Calculated properties

r2SCAN gives MnPtTe (R3m) (uniaxial strain ε = -1.5% along [1-100]) a c of 10.99 angstrom, a density of 9.995 g/cc, a ⟨d_NN⟩ of 2.715 angstrom, a shortest center-to-vertex distance in the Pt coordination polyhedron of 2.713 angstrom and a distance from Pt to its farthest first-shell neighbor of 2.749 angstrom.
r2SCAN predicts that SrIr2Si2 (I4/mmm) (-1.5% uniaxial strain along [100]) has a c of 10.52 angstrom, a density of 9.856 g/cc, a ⟨d_NN⟩ of 2.551 angstrom, a shortest center-to-vertex distance in the Ir coordination polyhedron of 2.381 angstrom, a distance from Ir to its farthest first-shell neighbor of 2.407 angstrom and a mean lateral strain ε_lat of 0.472 %.
PBEsol gives La2Rh (R-3m) (remark: doubtful) a c of 17.13 angstrom.
r2SCAN+D3(BJ) predicts that C14H16Cl2N2O6 (P-1) (at a pressure of 1.5 GPa) (remark: doubtful) has a c of 11.48 angstrom and a volumetric strain of -8.434 %. Experiment gives C14H16Cl2N2O6 (P-1) a = 4.966, b = 7.477, c = 11.845 Å (single crystal, 180 K, single-crystal X-ray diffraction, on the paper's own axes).
r2SCAN gives CeIr3 (R-3m) (uniaxial strain ε = -0.8% along [11-20]) (remark: doubtful: the cells may differ in a second way, such as a distortion that only some of them made, so their differences needn't come from the stated change) a c of 26.44 angstrom, a ⟨d_NN⟩ of 2.713 angstrom, a shortest center-to-vertex distance in the Ir coordination polyhedron of 2.611 angstrom and a distance from Ir to its farthest first-shell neighbor of 3.557 angstrom. In the lab, unstrained CeIr3 (rhombohedral PuNi3-type, R-3m) shows a = 5.294, c = 26.213 Å (hexagonal setting, powder X-ray diffraction).
r2SCAN gives SrAlGeH (P3m1) (+1% biaxial strain in the (10-10) plane) a c of 5.040 angstrom, a density of 3.963 g/cc, a ⟨d_NN⟩ of 2.119 angstrom and a strain perpendicular to the (10-10) plane of -0.449 %. In experiments on unstrained SrAlGeH (P3m1), c = 4.971 Å (powder diffraction).
r2SCAN predicts that Cu4O3 (I41/amd) (-1.5% uniaxial strain along [100]) has a c of 9.914 angstrom, a density of 6.100 g/cc, a ⟨d_NN⟩ of 1.858 angstrom, a shortest center-to-vertex distance in the Cu coordination polyhedron of 1.825 angstrom, a distance from Cu to its farthest first-shell neighbor of 1.978 angstrom and a mean lateral strain ε_lat of 0.374 %. When unstrained Cu4O3 (I41/amd) is measured, a = 5.837, c = 9.932 Å. When unstrained Cu4O3 (paramelaconite, tetragonal, I41/amd) is measured, the density is 6.04 g/cm³.
r2SCAN predicts that Mn6NiBi2 (P-62m) (-1% biaxial strain in the (10-10) plane) has a c of 3.406 angstrom, a density of 8.031 g/cc, a ⟨d_NN⟩ of 2.591 angstrom, a shortest center-to-vertex distance in the Mn coordination polyhedron of 2.460 angstrom, a distance from Mn to its farthest first-shell neighbor of 2.550 angstrom and a strain perpendicular to the (10-10) plane of 1.151 %.
PBEsol gives CoMn (P3m1) (biaxially strained by -2.4% in the (10-10) plane) a c of 7.694 angstrom, a density of 9.568 g/cc, a ⟨d_NN⟩ of 2.374 angstrom, a shortest center-to-vertex distance in the Mn coordination polyhedron of 2.370 angstrom, a distance from Mn to its farthest first-shell neighbor of 2.462 angstrom and a strain perpendicular to the (10-10) plane of 1.810 %.
r2SCAN gives Nb8Ru (I4/mmm) (uniaxial strain ε = +1% along [100]) a c of 3.253 angstrom, a density of 8.939 g/cc, a ⟨d_NN⟩ of 2.796 angstrom, a shortest center-to-vertex distance in the Nb coordination polyhedron of 2.782 angstrom, a distance from Nb to its farthest first-shell neighbor of 3.338 angstrom and a mean lateral strain ε_lat of -0.339 %.
r2SCAN predicts that BaHfP2O8 (P-3m1) (remark: doubtful: two programs disagree under PBEsol) has a c of 7.490 angstrom.
HSE06 gives Rb2K2ZnP2 (R-3m) (+1.2% uniaxial strain along [1-100]) a c of 26.06 angstrom, a density of 2.414 g/cc, a ⟨d_NN⟩ of 2.861 angstrom, a shortest center-to-vertex distance in the Zn coordination polyhedron of 2.216 angstrom, a distance from Zn to its farthest first-shell neighbor of 2.216 angstrom and a mean lateral strain ε_lat of -0.272 %.
r2SCAN predicts that Pd2Pt2Al (I4/mmm) (uniaxial strain ε = +3% along [100]) has a c of 17.95 angstrom, a density of 14.15 g/cc, a ⟨d_NN⟩ of 2.641 angstrom, a shortest center-to-vertex distance in the Pd coordination polyhedron of 2.553 angstrom, a distance from Pd to its farthest first-shell neighbor of 2.917 angstrom and a mean lateral strain ε_lat of -1.183 %.
r2SCAN predicts that PdTe2 (P-3m1) (biaxially strained by -3% in the (10-10) plane) has a c of 5.101 angstrom, a density of 8.257 g/cc, a ⟨d_NN⟩ of 2.697 angstrom, a shortest center-to-vertex distance in the Pd coordination polyhedron of 2.697 angstrom, a distance from Pd to its farthest first-shell neighbor of 2.725 angstrom and a strain perpendicular to the (10-10) plane of 2.672 %. As measured, unstrained PdTe2 (Cd(OH)2 (C6) type, P-3m1) has a density of 8.3 g/cm³ (single crystal, X-ray density). As measured, unstrained PdTe2 (Cd(OH)2 type, P-3m1) has a = 4.037, c = 5.126 Å (293 K, X-ray powder diffraction).
HSE06 gives Ba2SeH2 (I4/mmm) (uniaxial strain ε = -0.8% along [100]) a c of 13.86 angstrom, a density of 4.910 g/cc, a ⟨d_NN⟩ of 2.798 angstrom, a shortest center-to-vertex distance in the Ba coordination polyhedron of 2.627 angstrom, a distance from Ba to its farthest first-shell neighbor of 2.633 angstrom and a mean lateral strain ε_lat of 0.146 %.
r2SCAN predicts that CaLa2Ag6 (P6/mmm) (uniaxial strain ε = -0.8% along [11-20]) has a c of 3.739 angstrom, a density of 7.282 g/cc, a ⟨d_NN⟩ of 2.922 angstrom, a shortest center-to-vertex distance in the Ca coordination polyhedron of 3.291 angstrom, a distance from Ca to its farthest first-shell neighbor of 3.739 angstrom and a mean lateral strain ε_lat of 0.381 %.
PBEsol gives AlB2-type CrB2 (remark: doubtful) a c of 2.918 angstrom. As measured, it has a = 2.973, c = 3.071 Å.
PBEsol gives UAu2Sn (R-3m) (uniaxial strain ε = +2.25% along [1-100]) a c of 11.96 angstrom, a density of 14.84 g/cc, a ⟨d_NN⟩ of 2.982 angstrom, a shortest center-to-vertex distance in the Au coordination polyhedron of 2.975 angstrom, a distance from Au to its farthest first-shell neighbor of 3.052 angstrom and a mean lateral strain ε_lat of -0.909 %.
r2SCAN predicts that Cs2RuCl5Br (I4mm) (uniaxial strain ε = -0.75% along [100]) has a c of 10.31 angstrom, a density of 3.735 g/cc, a ⟨d_NN⟩ of 2.652 angstrom, a shortest center-to-vertex distance in the Cl coordination polyhedron of 2.338 angstrom, a distance from Cl to its farthest first-shell neighbor of 2.361 angstrom and a mean lateral strain ε_lat of 0.192 %.
PBEsol gives Mn3Pt (P-4m2) (biaxially strained by +3% in the (100) plane) a c of 3.864 angstrom, a density of 11.48 g/cc, a ⟨d_NN⟩ of 2.572 angstrom, a shortest center-to-vertex distance in the Mn coordination polyhedron of 2.560 angstrom, a distance from Mn to its farthest first-shell neighbor of 2.780 angstrom and a strain perpendicular to the (100) plane of -2.487 %.
HSE06 gives Zn6STe5 (P3m1) (biaxially strained by +3% in the (10-10) plane) a c of 21.58 angstrom, a density of 5.160 g/cc, a ⟨d_NN⟩ of 2.589 angstrom, a shortest center-to-vertex distance in the Zn coordination polyhedron of 2.390 angstrom, a distance from Zn to its farthest first-shell neighbor of 2.718 angstrom and a strain perpendicular to the (10-10) plane of -2.108 %.
r2SCAN predicts that Ag6SeO6 (R-3) (-1% biaxial strain in the (11-20) plane) has a c of 6.417 angstrom, a density of 7.723 g/cc, a ⟨d_NN⟩ of 1.994 angstrom, a shortest center-to-vertex distance in the O coordination polyhedron of 1.837 angstrom, a distance from O to its farthest first-shell neighbor of 1.838 angstrom and a strain perpendicular to the (11-20) plane of 1.266 %.
PBEsol gives PrAgAl3 (I4mm) (biaxially strained by +0.75% in the (100) plane) a c of 11.14 angstrom, a density of 5.420 g/cc, a ⟨d_NN⟩ of 2.663 angstrom, a shortest center-to-vertex distance in the Pr coordination polyhedron of 3.174 angstrom, a distance from Pr to its farthest first-shell neighbor of 3.648 angstrom and a strain perpendicular to the (100) plane of -0.638 %.
r2SCAN predicts that Li2CdSiS2Se2 (Fmm2) (remark: doubtful: two programs disagree under PBEsol) has a c of 11.19 angstrom.
r2SCAN+D3(BJ) gives TiAs2O6F2 (P-3m1) (remark: doubtful) a c of 5.766 angstrom.
HSE06 predicts that Ba2GaNbO6 (P4/mmm) (uniaxial strain ε = -2.4% along [100]) has a c of 8.254 angstrom, a density of 6.783 g/cc, a ⟨d_NN⟩ of 2.119 angstrom, a shortest center-to-vertex distance in the Ba coordination polyhedron of 2.711 angstrom, a distance from Ba to its farthest first-shell neighbor of 3.024 angstrom and a mean lateral strain ε_lat of 0.763 %.
r2SCAN gives Y2AuPd3 (P4mm) (uniaxial strain ε = +0.5% along [100]) a c of 8.956 angstrom, a density of 9.819 g/cc, a ⟨d_NN⟩ of 2.939 angstrom, a shortest center-to-vertex distance in the Au coordination polyhedron of 2.959 angstrom, a distance from Au to its farthest first-shell neighbor of 3.013 angstrom and a mean lateral strain ε_lat of -0.189 %.
HSE06 gives LaAgW2O8 (I-4) (+0.5% uniaxial strain along [110]) a c of 11.63 angstrom, a density of 7.193 g/cc, a ⟨d_NN⟩ of 1.910 angstrom, a shortest center-to-vertex distance in the Ag coordination polyhedron of 2.565 angstrom, a distance from Ag to its farthest first-shell neighbor of 2.663 angstrom and a mean lateral strain ε_lat of -0.167 %.
r2SCAN predicts that URhGa5 (P4/mmm) (uniaxial strain ε = +1.6% along [100]) has a c of 6.682 angstrom, a density of 9.185 g/cc, a ⟨d_NN⟩ of 2.651 angstrom, a shortest center-to-vertex distance in the U coordination polyhedron of 2.929 angstrom, a distance from U to its farthest first-shell neighbor of 3.341 angstrom and a mean lateral strain ε_lat of -0.311 %. Measurements on unstrained URhGa5 (HoGa5Co type, P4/mmm) find a = 4.299, c = 6.8 Å.
HSE06 predicts that SnGeSeTe (R3m) (biaxially strained by -1% in the (10-10) plane) has a c of 21.55 angstrom, a density of 6.045 g/cc, a ⟨d_NN⟩ of 2.821 angstrom, a shortest center-to-vertex distance in the Te coordination polyhedron of 2.825 angstrom, a distance from Te to its farthest first-shell neighbor of 2.854 angstrom and a strain perpendicular to the (10-10) plane of 0.692 %.
r2SCAN predicts that NbMo3Co3 (P-6m2) (-2.25% uniaxial strain along [11-20]) has a c of 4.773 angstrom, a density of 9.958 g/cc, a ⟨d_NN⟩ of 2.442 angstrom, a shortest center-to-vertex distance in the Nb coordination polyhedron of 2.716 angstrom, a distance from Nb to its farthest first-shell neighbor of 3.015 angstrom and a mean lateral strain ε_lat of 0.609 %.
r2SCAN predicts that MgY2 (I4/mmm) (+2.25% biaxial strain in the (100) plane) has a c of 12.90 angstrom, a density of 3.675 g/cc, a ⟨d_NN⟩ of 3.311 angstrom, a shortest center-to-vertex distance in the Y coordination polyhedron of 3.311 angstrom, a distance from Y to its farthest first-shell neighbor of 3.936 angstrom and a strain perpendicular to the (100) plane of -1.952 %.